First-principles data

RbGaO2 (Fd-3m) | r2SCAN (remark: doubtful) | hole mass (harmonic mean over directions): 2.735 m_e
Ga2AsP (Cm), uniaxially strained by -1% along [001] | PBEsol | hole mass (harmonic mean over directions): 0.185 m_e | energy relative to the unstrained cell: 1.177 meV/atom | uniaxial stress, positive in tension: -1.637 GPa
Sb2WO6 (Aea2) | r2SCAN | hole mass (harmonic mean over directions): 1.927 m_e
NbPb3PO8 (R3m), with the lattice vectors of Pb3VPO8 | vdW-DF-cx (remark: doubtful) | hole mass (harmonic mean over directions): 2.837 m_e
HgCd5S5Se (P3m1), 0.5 GPa | PBE+D3(BJ) | hole mass (harmonic mean over directions): 0.263 m_e
Ta3N5 (Cmcm), -0.8% biaxial strain in the (001) plane | PBE | hole mass (harmonic mean over directions): 0.547 m_e | energy relative to the unstrained cell: 2.671 meV/atom | mean in-plane stress, positive in tension: -3.982 GPa
Hf2BaCaO6 (Amm2), with the lattice vectors of CaPbHf2O6 | PBEsol (remark: doubtful) | hole mass (harmonic mean over directions): 1.443 m_e
HfSi4C5 (R3m) | GFN1-xTB (tight binding) (remark: doubtful) | hole mass (harmonic mean over directions): 2.268 m_e
SrAl2ZrO6 (I-42m) | LAK | hole mass (harmonic mean over directions): 1.034 m_e
Ba3B2As4 (P212121), 6 GPa | r2SCAN | hole mass (harmonic mean over directions): 1.590 m_e
GaIn2ScO6 (R3) | r2SCAN (remark: doubtful) | hole mass (harmonic mean over directions): 1.673 m_e
Mo4S3Se5 (Pm), -0.5% uniaxial strain along [100] | GFN1-xTB (tight binding) (remark: doubtful: it relaxed to a cell whose proportions differ from the given one's by over 8%) | hole mass (harmonic mean over directions): 1.193 m_e | energy relative to the unstrained cell: 0.193 meV/atom | uniaxial stress, positive in tension: -0.625 GPa
ZnCdTe2 (R3m), (0001) biaxial strain, ε = +2% | PBEsol | hole mass (harmonic mean over directions): 0.193 m_e
GaAl3B2As6 (Cm), -1.5% biaxial strain in the (001) plane | PBE | hole mass (harmonic mean over directions): 0.222 m_e | energy relative to the unstrained cell: 4.685 meV/atom | mean in-plane stress, positive in tension: -2.462 GPa
SnGeSe2 (Pmc21) | rev-vdW-DF2 | hole mass (harmonic mean over directions): 0.358 m_e
HfZr3O8 (I-42m), +1.6% biaxial strain in the (110) plane | PBEsol | hole mass (harmonic mean over directions): 1.335 m_e
ZnMgO2 (Cm), +2% biaxial strain in (010), no Poisson relaxation | LDA | hole mass (harmonic mean over directions): 0.829 m_e | energy relative to the unstrained cell: 8.655 meV/atom | mean in-plane stress, positive in tension: 5.688 GPa
Zn5S4Se (Imm2) | LDA | hole mass (harmonic mean over directions): 0.335 m_e
Hf2ScKO6 (Amm2) | GLLB-SC | hole mass (harmonic mean over directions): 2.113 m_e
Al2AsSb (P-4m2), uniaxially strained by -2% along [100] | r2SCAN | hole mass (harmonic mean over directions): 0.226 m_e | energy relative to the unstrained cell: 3.358 meV/atom | uniaxial stress, positive in tension: -2.076 GPa
In4SeS3 (Pm), strained +1.2% in shear between [001] and [010] | MS2 | hole mass (harmonic mean over directions): 0.333 m_e
KCO2 (C2/m) | PBEsol (remark: doubtful) | hole mass (harmonic mean over directions): 4.085 m_e
SnZrC2 (P-4m2) | LDA (remark: doubtful: the gap is so narrow that the bands may be inverted) | hole mass (harmonic mean over directions): 0.550 m_e
ZnSiO3 (C2/m), uniaxially strained by -2.25% along [010], zero transverse strain | PW91 (remark: doubtful) | hole mass (harmonic mean over directions): 1.133 m_e
Cd7S4Se3 (R3m) | optB88-vdW | hole mass (harmonic mean over directions): 0.288 m_e
tetragonal Ruddlesden-Popper Hf2Sr3O7, (001) biaxial strain, ε = +1.6% | r2SCAN | hole mass (harmonic mean over directions): 1.475 m_e | mean in-plane stress, positive in tension: 4.805 GPa
SnCdSi2O7 (C2) | r2SCAN+rVV10 | hole mass (harmonic mean over directions): 1.832 m_e
2H-WS2 (P63/mmc) | GFN1-xTB (tight binding) | hole mass (harmonic mean over directions): 0.640 m_e [lab value: WS2 (single layer, P63/mmc): hole mass = 0.4 m_e (monolayer, film, 110 K, ARPES)]
TiSnCa2O6 (P4/mmm) | AM05+U (remark: doubtful) | hole mass (harmonic mean over directions): 1.134 m_e
Ga2B2N3As (Pmm2) | PBE | hole mass (harmonic mean over directions): 1.173 m_e
Li4SnO4 (I4/m) | PBEsol (remark: doubtful) | hole mass (harmonic mean over directions): 4.870 m_e
SnZnS2 (P-6m2), at 1.5 GPa | GLLB-SC (remark: doubtful) | hole mass (harmonic mean over directions): 0.567 m_e